formula; space group; case; theory; remark; volume [Å^3/atom]; measured
MnN (manganese mononitride); Fm-3m; -; WC; not the ground state; 8.4; -
Si5GeN8; Pm; uniaxial strain ∥ [100]: -1.5%; GFN1-xTB (tight binding); -; 11.5; -
YNbO4 (yttrium orthoniobate); P-4m2; under 4 GPa; MACE-MPA-0 (machine-learned potential); -; 11.5; YNbO4 (C2/c) at ambient pressure: volume 12.22 Å³/atom (diffraction)
MoSnS4; Cmmm; -; PET-OMat-S (machine-learned potential); -; 21.8; -